Simulation summary

Formula & Space group & Case & experiment & Functional & Result \\
\hline
Hf4In3C2 & P3m1 & - & - & r2SCAN & formation energy -0.64 eV/atom \\
orthorhombic Co2NiGe3 & Cmmm & - & - & r2SCAN & mean atomic volume 13.6 Å³/atom \\
stibiotantalite (TaSbO4) & - & - & band gap 3.7 eV (powder, diffuse reflectance) & HSE06 & calculated direct gap Eg^dir 4.21 eV; calculated Eg (with SOC) 4.16 eV \\
Be7Al2P2S4Cl6 & C222 & - & - & r²SCAN+rVV10 & modulus of rigidity (G) 26 GPa; elastic modulus 62 GPa \\
scheelite-type CaZnF4 & - & - & - & r2SCAN & bulk modulus 78 GPa \\
cubic Ba4Ir3Si20 & Pm-3n & neutral barium vacancy & - & r2SCAN & vacancy-induced change in total magnetic moment 0.00 Bohr magnetons \\
cubic Co12Zn4N3 & Im-3m & - & - & r2SCAN & formation energy 0.00 eV/atom \\
tetragonal Ag3Fe3Ga2Se8 & P-4 & - & - & r2SCAN & magnetic moment 0.00 μB/atom \\